First-principles data

Crystal; Symmetry; System; Functional; Magnetic moment per atom [μB/atom]; experimental value
Cu2V2O6Te; No. 12; -; r2SCAN; 0.4; -
Zr2VCo3Si3; No. 38; at the lattice parameters of Zr2VRu3Si3; PBE; 0.2; -
MnFe2Pd3Ni6; No. 6; -; PBEsol; 1.2; -
ordered Sr0.5Ca0.5FeO3; No. 123; -; PBEsol; 0.7; -
CoAg2Cu; Pmm2; at 9 GPa; PBEsol; 0.4; -
TiNbO4; No. 119; -; PBEsol; 0.1; -
TiBO3; No. 167; at the lattice parameters of LuBO3; AM05; 0.2; -
CoNiCu; No. 44; +3% biaxial strain in (100), no Poisson relaxation; PBE; 0.8; -
VO2(B); C2/m; +1.6% biaxial strain in the (001) plane, other dimensions held; PBE; 0.3; -
FeCoPtNi; Pmm2; -0.8% uniaxial strain along [010]; PBE; 1.4; unstrained FeCoPtNi (alloy, Fm-3m): saturation moment per atom 1.452 μB (50 K, isothermal magnetization)
Fe2Ni3Ag3; No. 99; -; LAK; 1.1; -
Ag2FeSiO4; Pc; -; PBE+U; 0.5; -
Sr2NiMoO6; No. 87; uniaxial strain ε = +2% along [100]; r2SCAN+rVV10; 0.2; -
cubic V4GaS8; -; -; LDA; 0.4; saturation moment per atom 0.062 μB
FeYAsS; No. 129; magnetic moments reversed on every other (001) plane; PBE; 0.0; -
Cu3Mn3BiSb2; No. 156; -; PBEsol; 1.4; -
Fe2Co3Ni3; No. 115; (001) plane strained biaxially by -3%; PW91; 1.5; -
MoFeB2; No. 26; (100) plane strained biaxially by +2%; PBEsol; 0.4; -
FeGa2Te4; No. 111; at 6 gigapascals; PBE; 0.0; -
Gd2Cd3Bi4; No. 64; -; PBE+U; 1.6; -
BiCr2FeO6; No. 146; -; PBE+U; 0.1; -
NiFe; No. 99; (001) plane strained biaxially by -0.5%; PBE; 1.6; unstrained Fe0.5Ni0.5 (alloy, Fm-3m): saturation moment per atom 1.65 μB (magnetisation)
CrP; No. 225; -; PBEsol; 1.3; -
KLaCrO3; No. 5; -; HSE06; 0.0; -
Ti2RuIrO8; No. 35; -; PBE; 0.1; -
Mn2AsPS6; -; free-standing 2D crystal, strained +1.5% along both in-plane axes; SCAN; 0.8; -
HfMoZr2S8; No. 12; -; revPBE; 0.1; -
MnVP2; No. 164; -; vdW-DF-cx; 0.4; -
VTiO4; No. 65; at the lattice parameters of GeTiO4; r2SCAN; 0.2; -
MnCr2O4; No. 216; +2% biaxial strain in (001), no Poisson relaxation; PBEsol; 0.9; unstrained MnCr2O4 (spinel, Fd-3m): saturation moment per atom 0.171 μB
Zr3VN4; No. 221; (001) plane strained biaxially by +0.5%; PBE; 0.0; -
Eu2Ni3Al5; Ibam; -; PBE+U; 0.0; -